First-principles data

monoclinic Li$_{2}$TeS$_{3}$ (No. 14) by hybrid DFT (HSE06) -> calculated minimum direct band gap 1.84 eV, calculated E$_{g}$ (with SOC) 1.78 eV, calculated spin-orbit-corrected direct band-gap energy 1.82 eV [experiment: band gap 1.95 eV (powder, diffuse reflectance)]